crystal & symmetry & case & theory & V/N [Å3/atom] & experimental value \\
\hline
tetragonal AlBP$_2$ & P-4m2, no. 115 & (001) plane strained biaxially by +1% & PET-OMAD-S (machine-learned potential) & 16 & - \\
Sn2GeSi & I-42d & - & GAM & 30 & - \\
Sc2VZnN & P4/mmm & - & DFT (PBEsol) & 15 & - \\
monoclinic ZrTiSe$_2$Te$_2$ & P2/m, no. 10 & - & DFT-LDA & 24 & - \\
WZ InAs & - & [0001] axis strained uniaxially by -0.8% & vdW-DF2 & 32 & unstrained InAs (F-43m): volume 27.79 Å³/atom (diffraction) \\
tetragonal ScInN$_2$ & P4/nmm, no. 129 & - & M06-SX & 12 & - \\
monoclinic K$_6$Zn$_3$O & C2/m, no. 12 & - & HSE06 hybrid DFT & 38 & - \\
orthorhombic Mn$_4$Zn$_3$GaGe$_4$ & Amm2, no. 38 & - & MACE-MPA-0 (machine-learned potential) & 15 & - \\
orthorhombic SnSTe & I2$_1$2$_1$2$_1$, no. 24 & [100] axis strained uniaxially by -3% & r2SCAN meta-GGA & 35 & - \\
hexagonal ScMnGe & P-62m, no. 189 & - & PET-OMat-S (machine-learned potential) & 16 & - \\
L-Mg$_2$NF & - & - & r2SCAN meta-GGA & 11 & volume 11.00 Å³/atom (diffraction) \\
tetragonal YScTe & P4/nmm, no. 129 & - & optB88-vdW & 25 & - \\
La3YO & Pm-3m & at 0.5 GPa & DFT-LDA & 26 & - \\
tetragonal ScTaO$_4$ & I4$_1$/a, no. 88 & - & MACE-MPA-0 (machine-learned potential) & 11 & - \\
tetragonal Be$_2$SnGeP$_4$ & I-4, no. 82 & - & r2SCAN meta-GGA & 19 & - \\
trigonal Sn$_3$S$_2$Se$_4$ & P3m1, no. 156 & [0001] axis strained uniaxially by +0.5% & r²SCAN+D3(BJ) & 25 & - \\